Computed values

## CdYCsSe₃ (space group Cmcm, #63)
DFT-PBE results
cell volume per atom: 32.9 A^3/atom
lab value: volume = 30.91 Å³/atom (153 K, diffraction)

## RuGaBaO₅ (space group C2/c, #15)
DFT (r2SCAN) results
cell volume per atom: 13.7 A^3/atom